Calculated properties

[PBEsol] BeGe2Ti3Zr3 (No. 189): formation enthalpy = -0.6 eV per atom
[r2SCAN+U] Fe2LaO5Ra (No. 123): formation enthalpy = -2.5 eV per atom
[r2SCAN] ZrNbAl6 (Cmmm): formation enthalpy = -0.5 eV per atom
[r2SCAN] ordered In0.8Ga0.2N (No. 4): formation enthalpy = -0.2 eV per atom
[r2SCAN] O2Pd (No. 58): formation enthalpy = -0.4 eV per atom
[r2SCAN] SiTi3 (No. 62): formation enthalpy = -0.5 eV per atom
[r2SCAN] B2Fe3Mn2 (No. 141): formation enthalpy = -0.2 eV per atom
[r2SCAN] LuGa3 (Pm-3m): formation enthalpy = -0.5 eV per atom; vs experimental value: formation enthalpy = -209 kJ/mol (high-temperature direct synthesis calorimetry)